CeAgCuGe2 (I-4m2), +0.5% biaxial strain in the (001) plane by GGA-PBE → net magnetic moment 0.14 μB per atom
PtMn (P4/mmm, tetragonal) by r2SCAN meta-GGA → net magnetic moment 0.00 μB per atom
Co3Ni4Cu3 (P3m1, trigonal), (0001) in-plane biaxial strain of -3% by r2SCAN meta-GGA → net magnetic moment 0.79 μB per atom
GeCr2SiS6 (R3, rhombohedral) by DFT-LDA (remark: not the ground state) → net magnetic moment 0.60 μB per atom
Mo3VS5Se3 (P3m1, trigonal) by PBE+D3(BJ) → net magnetic moment 0.07 μB per atom
FeIr3Sn4 (R3, rhombohedral), (0001) in-plane biaxial strain of +1.6% by RPBE (remark: not the ground state) → net magnetic moment 0.21 μB per atom
BaSrRu2O6 (P4/mmm, tetragonal), biaxially strained by -1.5% in the (100) plane, cell otherwise fixed by GGA-PBEsol (remark: doubtful) → net magnetic moment 0.31 μB per atom
CoCu (P63/mmc) by GGA-PBEsol → net magnetic moment 0.76 μB per atom
Fe2CoAl (P4/mmm, tetragonal) by r2SCAN meta-GGA → net magnetic moment 1.62 μB per atom
Mn2SeSO8 (Amm2, orthorhombic), (001) in-plane biaxial strain of +2% by PBE+U → net magnetic moment 0.83 μB per atom
Fe2PtPd3Ni2 (Amm2, orthorhombic), uniaxially strained by +3.6% along [010], zero transverse strain by GGA-PBEsol → net magnetic moment 1.15 μB per atom
HfZrCrN3 (I4mm, tetragonal) by GGA-PBEsol → net magnetic moment 0.42 μB per atom
CoPd (P-6m2), on the lattice of CoFe by GGA-PBEsol → net magnetic moment 1.02 μB per atom [lab value: unstrained CoPd (Fm-3m): saturation moment per atom 1.16 μB (extrapolated to 0 K and infinite field, magnetic induction)]
Li3MgV8O16 (Cm, monoclinic) by r2SCAN meta-GGA → net magnetic moment 0.46 μB per atom
K3VGe2O7 (P63/mmc, hexagonal) by r2SCAN meta-GGA → net magnetic moment 0.15 μB per atom
FeCoO2 (P4/mmm, tetragonal), (001) in-plane biaxial strain of -1.5% by GGA-PBEsol (remark: not the ground state) → net magnetic moment 1.72 μB per atom
Bi2RuFeO6 (R3, rhombohedral), (0001) in-plane biaxial strain of +2.4% by HSE06 hybrid DFT (remark: not the ground state; doubtful: the run may have ended in a false, metastable or unconverged electronic or spin state) → net magnetic moment 0.20 μB per atom
Fe2Co2Pd3Ni (P2/m, monoclinic), (001) in-plane biaxial strain of -1.6% by GGA-PBE → net magnetic moment 1.40 μB per atom
MnCoNiGe (F-43m, cubic) by r2SCAN meta-GGA → net magnetic moment 1.49 μB per atom [lab value: MnCoNiGe (alloy, Fm-3m): saturation moment per atom 1.025 μB (5 K, magnetisation isotherm to 50 kOe)]
TiCo3O6 (R3) by GGA-PBE → net magnetic moment 0.30 μB per atom
PtNi2Cu (P-6m2, hexagonal) by r2SCAN meta-GGA → net magnetic moment 0.46 μB per atom
RbCuVN2 (P-4m2) by HSE06 hybrid DFT → net magnetic moment 0.20 μB per atom
MoMn (Cmmm, orthorhombic), uniaxially strained by +1% along [100], zero transverse strain by PW91 → net magnetic moment 0.67 μB per atom
1T-chromium diselenide by optB88-vdW → net magnetic moment 0.75 μB per atom